{"compound": "InAs incorporating 47% GaAs and 10^18.17 zinc atoms per cm³, grown at 600 °C with anion share 0.6 under a hydrogen pressure of 10^−1 bar and subsequently heat-treated at 400 °C", "method": "VASP (PBEsol with hybrid band edges)", "common logarithm of the number of holes per cubic centimeter": 18.13, "acceptor level E_A [eV]": 0.0190, "log₁₀ of the concentration of compensating charges in cm⁻³": 14.43, "supersaturation of the dopant [eV]": -0.488}
{"compound": "PrNiH3", "space_group": "Cmcm, orthorhombic", "system": "(010) surface plane", "method": "r²SCAN", "vacuum work function [eV]": 2.7}
{"compound": "Na2Tl2OBr2", "space_group": "I4/mmm, tetragonal", "method": "rev-vdW-DF2", "E_f [eV/atom]": -1.1}
{"compound": "magnesium metagermanate ilmenite", "method": "HSE06", "calculated direct gap E_g^dir [eV]": 6.08, "measured": "MgGeO3 (Pbca): optical gap = 5.68 eV (polycrystal, 295 K, diffuse reflectance)"}
{"compound": "CoCu2Al7", "space_group": "P4/mnc", "method": "r²SCAN", "net magnetization [μB/atom]": 0.0}
{"compound": "LaAlSi", "space_group": "P4/nmm, tetragonal", "method": "r²SCAN", "mean atomic volume [A^3/atom]": 22}
{"compound": "Rb4PtBi2", "space_group": "C2/m", "method": "HSE06", "calculated band-gap energy [eV]": 0.1}
{"compound": "sodium magnesium hydride", "space_group": "Fd-3m, cubic", "method": "r²SCAN", "net magnetization [μB/atom]": 0.0}
{"compound": "ZrSi2PoO8", "space_group": "I-4m2, tetragonal", "method": "r²SCAN", "E_f [eV/atom]": -2.7}
{"compound": "Ce2Os", "space_group": "I4/mmm, tetragonal", "system": "(105) surface plane", "method": "PBE", "remark": "perhaps lowered by a distortion", "surface energy σ [J m-2]": 0.8}
{"compound": "LiMgI3", "space_group": "P-31m, trigonal", "method": "G0W0@r²SCAN", "calculated E_g^G₀W₀ [eV]": 5.47}
{"compound": "Si(O)(O)–Si dimer bearing H3CO on the left and SH on the right (−1% applied strain)", "method": "VASP (PBE, initial state)", "shift in 2p binding energy of the Si atom on the left [eV]": 1.41, "2p core-level shift (CLS) of the right-hand silicon atom [eV]": 0.36}
{"compound": "SnS, doped with 10^20.3 cm⁻³ Na, grown at 700 °C with anion share 1", "method": "Our DFT code (r²SCAN)", "common logarithm of the number of holes per cubic centimeter": 20.50, "acceptor level E_A [eV]": 0.00141, "supersaturation of the dopant [eV]": -0.186}
{"compound": "neptunium arsenide", "space_group": "R-3m, rhombohedral", "method": "r²SCAN", "mean atomic volume [A^3/atom]": 26, "measured": "NpAs (Fm-3m): volume = 24.67 Å³/atom (diffraction)"}
{"compound": "RaBe2O3", "space_group": "R3, rhombohedral", "system": "(0001) surface plane", "method": "r²SCAN+rVV10", "IP [eV]": 2.8}
{"compound": "PaRhSi3", "space_group": "I4mm, tetragonal", "method": "r²SCAN", "density ρ [g/cc]": 8.31, "signed distance to the hull of all other phases (positive above) [meV atom⁻¹]": 40, "atomization energy per atom [eV/atom]": 5.82, "DOS(E_F) [per eV per atom]": 0.55}
{"compound": "ThOI2", "space_group": "Cmcm", "method": "r²SCAN+rVV10", "E_f [eV/atom]": -2.5, "measured": "ThOI2 (phase not stated): formation enthalpy = -228.2 kcal/mol, or -2.474 eV/atom (298 K)"}
{"compound": "CsLaO2", "space_group": "P63/mmc", "method": "DD-r²SCANH with spin-orbit coupling", "DD-r²SCANH direct–fundamental gap difference E_g,dir − E_g [eV]": 0.00}
{"compound": "Y3Cu4Si4", "space_group": "Immm, orthorhombic", "method": "r²SCAN", "net magnetization [μB/atom]": 0.0}
{"compound": "MoC/HfO2 (1.8 nm)/SiO2 (0.7 nm) gate stack with 1 Al and 1 Ti in the cap plane, 3 vacancies in the oxygen plane and 4 vacancies in the contact plane", "method": "Our DFT code (PBE)", "threshold voltage [V]": 1.06, "log10 of the gate leakage current density [A/cm²]": -12.3, "channel carrier density n_s [10¹²/cm²]": 7.73e-07, "effective work function [eV]": 5.26, "work of separation W_sep [J m-2]": 6.94}
{"compound": "ScAlAs2", "space_group": "I-42d, tetragonal", "method": "HSE06+D3", "calculated direct gap E_g^dir [eV]": 2.11, "density ρ [g/cc]": 3.75, "signed distance to the hull of all other phases (positive above) [meV atom⁻¹]": 397}
{"compound": "Al21Ga9In6N36 containing carbon as an impurity", "method": "HSE06 momentum matrix elements and transition energies", "electron capture coefficient (radiative) [10⁻¹³ cm³/s]": 0.251}
{"compound": "Hg2GeS4", "space_group": "I-4, tetragonal", "method": "r²SCAN+rVV10", "calculated band-gap energy [eV]": 1.4}
{"compound": "RbTlMg2F6", "space_group": "Fm-3m, cubic", "method": "r²SCAN", "net magnetization [μB/atom]": 0.0}